Simulation summary

DFT (PBE) predicts that CdZnW2O8 (P2) (at 20 GPa) has a computed direct band gap of 2.910 eV.
When BaTiO3 (P4mm) is measured, the smallest direct gap is 3.05 eV (tetragonal, single crystal, 298 K, from k^2 extrapolation, optical absorption edge). PW91 gives tetragonal perovskite BaTiO3 a computed direct band gap of 2.220 eV.
DFT (PBEsol) predicts that ScPb2TaO6 (Pmm2) has a computed direct band gap of 2.538 eV.
DFT (PBEsol) gives a freestanding sheet of HfPt3Se8 (hafnium platinum selenide) a computed direct band gap of 0.797 eV.
LDA+U predicts that Pb2TiSnO6 (Pmm2) (+5.4% shear strain between [010] and [001]) has a computed direct band gap of 1.952 eV.
Experiment gives ZnS (F-43m) a band gap of 3.67 eV (cubic, 298 K). HSE06@PBE gives zinc-blende ZnS (F-43m) a computed direct band gap of 3.147 eV.
PBEsol0 gives CuPt-ordered Ga0.5Al0.5As (remark: doubtful: the k-mesh, or the interpolation on it, may be too coarse) a computed direct band gap of 2.254 eV.
In experiments on unstrained GaSe (P63/mmc), the smallest direct gap is 1.97 eV (powder, diffuse reflectance). DFT (PBE) predicts that β-GaSe (P63/mmc) (-0.75% biaxial strain in the (0001) plane) has a computed direct band gap of 0.988 eV.